Calculated properties

Within DFT-LDA, ordered In0.75Ga0.25P(100) surface (I-42m, #121) (14.4 Å film) is found to have a calculated band gap of 1.10 eV. In experiments on In0.75Ga0.25P (P63mc), the band gap is 1.6 eV (nanostructure, 10 K, photoluminescence assigned to band-to-band emission).
Within vdW-DF2, a zirconium dopant on a calcium site in Rh2CaGe2 (I4/mmm, #139) (1 in 5) is found to have a density of states N(E) averaged over approximately E_F ± 0.4 eV of 0.522 states/eV per atom.
Sr substituting for La in orthorhombic LaGaO3 (Pnma) (1 in 8) was studied in r²SCAN+D3(BJ)-ATM, where its cell spin magnetic moment equals 0.999 μB and its maximum atom-resolved spin moment equals 0.055 μB.
Within HSE06+D3, a sheet of Hf3TiSe8 (R-3m) (2 layers) is found to have a conduction band minimum below the vacuum level of 5.11 eV.